DFT results

FeAuSb4 in P21/c, no. 14 by HSE06 hybrid DFT (remark: doubtful: it includes the strain energy of another functional's geometry) -> formation enthalpy 0.16 eV/atom
wurtzite InP in P63mc, Na substituting for In, 1 in 18 by revPBE0 (remark: doubtful: the k-mesh, or the interpolation on it, may be too coarse) -> calculated max. energy gap near E_F 1.131 eV, total magnetic moment per cell 2 μB, maximum spin magnetic moment on a single atom 0.187 μB; vs measured: InP (P63mc): band gap = 1.42 eV (nanostructure, 300 K, photoluminescence)
Ta3Te2 in I4/mmm, no. 139, free-standing 2D crystal, 1 layer thick by r²SCAN+rVV10 (remark: doubtful: it includes the strain energy of another functional's geometry) -> formation enthalpy -0.20 eV/atom
Pd3Te2 in Cmcm, (100) surface, 5.8 Å film by r2SCAN meta-GGA -> nearest-neighbor distance averaged over all atoms 2.656 angstrom, film thickness measured between the outermost atomic centers 4.140 angstrom, shortest interatomic contact 2.608 angstrom
Ca2Ir2Ni in Immm, no. 71 by r2SCAN meta-GGA -> formation enthalpy -0.41 eV/atom
CuSn2(111) in Fm-3m, no. 225, thickness t = 14.8 Å by r2SCAN meta-GGA -> nearest-neighbor distance averaged over all atoms 2.749 angstrom, film thickness measured between the outermost atomic centers 12.96 angstrom, shortest interatomic contact 2.704 angstrom
VMo4(100) in C2/m, no. 12, thickness t = 18.9 Å by HISS (remark: doubtful: it includes the strain energy of another functional's geometry) -> E_surf 3.39 J/m2
MoCoGa(100) in I4mm, no. 107, thickness t = 11.0 Å by HSE06 hybrid DFT (remark: doubtful) -> work function φ 3.78 eV
BaPtZnIn(11-20) in R3m, no. 160, thickness t = 4.5 Å by r2SCAN meta-GGA -> nearest-neighbor distance averaged over all atoms 2.739 angstrom, film thickness measured between the outermost atomic centers 3.335 angstrom, shortest interatomic contact 2.477 angstrom
Tl4InI5 in Immm, (010) surface, 13.7 Å film by mBEEF (remark: doubtful: it includes the strain energy of another functional's geometry) -> E_surf 0.08 J/m2
RuCu3Al6 in P3m1, no. 156 by r2SCAN meta-GGA -> a-axis length 4.124 angstrom, unit cell dimension c 10.07 angstrom
TaNbW14 in Cmmm, neutral Ta-on-W antisite (site 4 of 6), 32-atom cell by r²SCAN+SOC -> DOS within ~0.4 eV of E_F 0.348 states/eV per atom
Sc5RhAu4 in P4/mmm, no. 123, neutral v_Au (14-fold site), 40-site supercell by r2SCAN meta-GGA -> largest displacement magnitude among host-lattice atoms 0.235 angstrom
BaLa5Sb6 in C2/m, no. 12, Hf_La (site 3 of 3), substitution level 1/15 by SG4 -> DOS within ~0.4 eV of E_F 0.430 states/eV per atom
Ca2Rh3AlSi4 in P-4m2, neutral Ca vacancy, 30-atom cell, from the pure elements by MACE-MPA-0 (machine-learned potential) -> formation energy 3.16 eV
Ta5Ru6Cu in Immm, no. 71 by vdW-DF2 -> DOS within ~0.4 eV of E_F 0.760 states/eV per atom